[DFT (PBE)] As1 Bi2 O8 V1 in C2, monoclinic, neutral antisite vanadium on the Bi sublattice (site 2 of 2), calculated in a cell of 24 atoms: net spin magnetization integrated over the cell = 2 μB
[DFT (PBE)] Al1 As5 Ga4 in Cm, monoclinic: lattice parameter a = 13.51 angstrom, b = 4.077 angstrom, unit cell dimension c = 9.978 angstrom
[DFT (PBE)] VPtNi in Imm2, (010) surface, 5.5 Å film: vacuum work function = 4.49 eV
[DFT (PBE)] Pt2 Se6 Sn1 in P-3m1, trigonal: average DOS within approximately ±0.4 eV of the Fermi level = 0.205 states/eV per atom
[optB88-vdW] 1T-TiSe2 in P-3m1, trigonal, 2D sheet, 1-layer slab: formation energy = -1.09 eV atom⁻¹
[MACE-MPA-0 (machine-learned potential)] Ge1 Se4 Sn1 in P-3m1, trigonal, V_{Se}^{×} (next to 3 Ge), 24 atoms per supercell, pure elements as reference (remark: doubtful: it includes the strain energy of another functional's geometry): energy of formation = 0.38 eV
[rigid-ion Morse (force field)] tetragonal perovskite SrSnO3: mean atomic volume = 13.4 Å^3/atom [experiment: SrSnO3 (Pnma): volume 13.13 Å³/atom (diffraction)]
[PET-OMat-S (machine-learned potential)] Cd1 Hg5 S6 in P31m, trigonal: Hill-averaged shear modulus GH = 16.15 GPa, Young's modulus (Voigt–Reuss–Hill average) = 43.78 GPa, highest phonon frequency at q = 0 for the cell used in the calculation = 268.5 cm⁻¹, enthalpy of mixing ΔH_mix from the P63mc end members CdS and HgS = 1.548 meV atom⁻¹, Poisson's ratio (Hill) = 0.355, longitudinal sound speed in the polycrystalline material = 3.271 km s⁻¹